Compound & Space group & Case & expt. & Theory & Remark & Result \\
\hline
Ba$_3$CaZn$_2$N$_4$ & Amm2, no. 38 & - & - & GGA-PBE & doubtful: the cell and its end members may not have kept one structure & alloy formation enthalpy from the I4/mmm parent compounds Ca$_2$ZnN$_2$ and Ba$_2$ZnN$_2$ 62.72 meV per atom \\
CsB3H3 & Fm-3m & - & - & revPBE & - & computed band-gap energy 4.3 eV \\
HfMoN$_2$O$_2$ & C2/m, no. 12 & (001) slab, t$_{film}$ = 13.0 Å & - & PBE0@PBE & - & CBM depth below vacuum 5.0 eV \\
FeB4 & Pnnm & (001) surface, 4.5 Å film & - & GGA-PBE & doubtful & surface energy σ 2.6 J/m² \\
GeO2 & I41/amd & P substituting for O, 1 in 20 & undoped GeO2 (amorphous): optical gap 5.6 eV (absorption edge, fused glass) & GGA-PBE & - & computed widest DOS gap near the Fermi level E$_F$ 0.929 eV; computed HOMO-LUMO energy gap ΔE$_{HL}$ 0.929 eV \\
TiWRuCu & P4mm, no. 99 & (110) slab, t$_{film}$ = 6.6 Å & - & GGA-PBEsol & - & DOS near E$_F$ (about ±0.2 eV) 1.027 states/eV per atom \\
2H-SnS$_2$ & - & isolated sheet, N = 4 layers & SnS2 (P-3m1): ionisation energy 6.54 eV & PBE+D3(BJ) & - & IP 6.6 eV \\
ordered AgBr$_{0.75}$Cl$_{0.25}$ & Pm$\bar{3}$m, no. 221 & Zn$_{\mathrm{Ag}}$ defect (next to 6 Br), 1 in every 16 substituted & - & GGA-PBE & - & a-axis length 5.787 Å; mean distance between the dopant and its 6 nearest neighbours 2.753 Å; atomic volume change ΔΩ/Ω$_0$ -0.079 % \\
defect chalcopyrite ZnGa$_2$S$_4$ & - & Co$_{\mathrm{Ga}}$ defect (site 2 of 2), 1 in every 10 substituted & - & revPBE & - & total spin moment per cell 3.999 μ_B; maximum local spin moment 2.444 μ_B \\
TiSnS$_3$Se & P3m1, no. 156 & neutral V$_{\mathrm{Se}}$ defect, periodic cell with 24 atoms & - & DFT-LDA & doubtful: the moment doesn't fit the electron count, so bands are partly filled on this k-mesh & total spin moment per cell 1.725 μ_B; maximum local spin moment 0.570 μ_B \\
ordered Cd$_{0.75}$Zn$_{0.25}$O & C2/m, no. 12 & (010) slab, t$_{film}$ = 4.9 Å & - & PBE0 & - & IP 5.8 eV \\
GeSc2SeTe3 & Imm2 & (100) surface, 8.6 Å film & - & r²SCAN & doubtful: it includes the strain energy of another functional's geometry & surface energy σ 0.2 J/m² \\
AuCuSn2 & P-3m1 & (11-20) surface, 4.2 Å film & - & PBEsol+D3 & - & vacuum work function 4.4 eV \\
KH2OBrCl2 & Pc & - & - & MS2 & doubtful: it includes the strain energy of another functional's geometry & alloy formation enthalpy from the Pc parent compounds KH$_2$OBr$_3$ and KH$_2$OCl$_3$ -44.67 meV per atom \\
CsKS$_3$ & Cmc2$_1$, no. 36 & - & - & GGA-PBEsol & - & static k value 8 \\
ZrBr$_3$ & P6$_3$/mcm, no. 193 & Ti$_{\mathrm{Zr}}$ defect, 1 in every 6 substituted & - & SCAN & - & total spin moment per cell 0.731 μ_B; maximum local spin moment 0.768 μ_B \\
Ga2TeSe & P63mc & sheet, 3 layers & GaTe0.5Se0.5 (alloy, monoclinic, C2/m): band gap 1.8 eV (nanostructure, photoluminescence) & HSE06@PBE & - & computed minimum direct energy gap 1.311 eV \\
YSc$_2$N$_3$ & P$\bar{3}$m1, no. 164 & (10$\bar{1}$0) slab, t$_{film}$ = 8.5 Å & - & PW91 & doubtful: it includes the strain energy of another functional's geometry & surface energy σ 3.1 J/m² \\
CdHgZn$_3$S$_5$ & R3m, no. 160 & - & - & GGA-PBEsol & - & computed minimum direct energy gap 0.675 eV \\
ordered InSe$_{0.5}$S$_{0.5}$ & C2/m, no. 12 & - & - & DFT-LDA & - & electron effective mass m* 0.24 m_0 \\
Cd$_2$HgSTe$_2$ & Imm2, no. 44 & (010) slab, t$_{film}$ = 8.9 Å & - & DFT-LDA & - & IP 5.4 eV \\
Ti$_2$CN & R$\bar{3}$m, no. 166 & neutral V$_{\mathrm{C}}$ defect, periodic cell with 32 atoms & - & DFT-LDA & - & DOS near E$_F$ (about ±0.4 eV) 0.328 states/eV per atom \\
CuGaSSe & I2$_1$2$_1$2$_1$, no. 24 & neutral V$_{\mathrm{S}}$ defect, 32-atom simulation cell, with respect to the elemental phases & - & PET-MAD-S 1.6+D3(BJ) (machine-learned potential) & - & formation enthalpy 3.2 eV \\
bcc Mo & - & neutral Mo$_{\mathrm{i}}$ defect, 32-atom simulation cell, with respect to the elemental phases & - & MACE-MPA-0 (machine-learned potential) & - & formation enthalpy 8.8 eV \\
ordered Mg$_{0.5}$Zn$_{0.5}$O & P3m1, no. 156 & (11$\bar{2}$0) slab, t$_{film}$ = 6.6 Å & Mg0.5Zn0.5O (alloy): band gap 4.5 eV (film) & HSE06@PBE & - & computed band-gap energy 3.9 eV \\
cubic SrF$_2$ & - & (111) slab, t$_{film}$ = 10.2 Å & surface energy 0.43 J/m² (single crystal, (111) face, cleavage) & PW91 & doubtful: it includes the strain energy of another functional's geometry & surface energy σ 0.3 J/m² \\
HgZn3S4 & P3m1 & (11-20) surface, 7.7 Å film & - & GGA-PBEsol & - & IP 6.0 eV \\
Mg2PCl & P-6m2 & (11-20) surface, 11.2 Å film & - & HSE06@PBE & - & IP 5.4 eV \\
TiPtSi$_2$ & P2$_1$/m, no. 11 & (010) slab, t$_{film}$ = 3.7 Å & - & GGA-PBEsol & - & computed band-gap energy 0.0 eV \\
GaSb & P3m1, no. 156 & - & - & GGA-PBE & - & a-axis length 4.383 Å; unit-cell edge length c 7.230 Å \\
BiSbS$_2$I$_2$ & Pmn2$_1$, no. 31 & isolated sheet, 1 layer thick & - & PBE+D4 & - & IP 5.6 eV \\
Ti2CoCu & P21/m & - & - & DFT-LDA & - & lowest Γ-point phonon frequency excluding acoustic modes (imaginary reported as negative) 105.9 1/cm \\